Within PET-MAD-S 1.6 (machine-learned potential), Sr3CaMg8 (space group P3m1) is found to have a shear sound speed (polycrystalline) of 2.765 km/s and an elastic-constant Debye temperature T_D of 289.3 K. Within PBE, CdZnSeTe(11-20) surface (space group R3m, #160) (15.3 Å film) is found to have a surface energy per unit area of 0.25 J/m2. Within optB88-vdW, SnGeSi10 (space group Cm, #8) is found to have a calculated largest energy gap near the Fermi level of 0.272 eV and a calculated occupied-unoccupied gap of 0.272 eV. In experiments on PbS0.5Se0.5 (alloy, Fm-3m), the band gap is 0.33 eV (300 K). Within PBE, Pb2SSe (space group C2/m) is found to have a calculated electronic band gap of 0.16 eV. A V_Cl^0 center (site 2 of 2) in K5Cl4I (space group C2/m, #12) (30-atom cell) was studied in r2SCAN, where its calculated largest energy gap near the Fermi level equals 2.729 eV and its calculated occupied-unoccupied gap equals 0.495 eV. Within HSE06, HfTiCo2Sb2 (space group R3m, #160) is found to have a calculated direct band gap of 1.693 eV. Within LDA, a V_W^0 center in WMoS4 (space group P-3m1, #164) (48-atom cell, from the pure elements) (remark: doubtful: it includes the strain energy of another functional's geometry) is found to have an E_form of 6.66 eV. Within PBE, the (100) surface of BaCuGaP2 (space group I-4m2) (4.0 Å film) is found to have an EA of 3.37 eV. Within optB88-vdW, a Cd_Sb center in cubic Ti3Sb (25% Cd) (remark: doubtful: the average over energy may be far from the value at the Fermi level itself, and can even change the other way) is found to have a near-Fermi-level density of states (DOS, window half-width ≈ 0.4 eV) of 1.422 states/eV per atom. Within r²SCAN+rVV10, a freestanding sheet of PdTiMoS6 (space group Cm, #8) (1 layer) is found to have a formation energy of -0.80 eV atom⁻¹. Within PBE, a Li_i^0 center in layered hexagonal AlN (32-atom cell) is found to have a maximum change in position of a host atom of 0.120 Å. Ga3AlAsP2Sb (space group Pmm2, #25) was studied in PET-OMat-S (machine-learned potential), where its G_Hill equals 38.90 GPa, its Young's modulus (Voigt–Reuss–Hill average) equals 96.63 GPa, its largest normal-mode wavenumber at the simulation cell's Brillouin-zone center equals 386.3 cm^-1 and its energy of mixing ΔE_mix (reference states: Ga3AlAs3Sb and Ga3AlP3Sb, both in space group Pmm2) equals 11.24 meV/atom.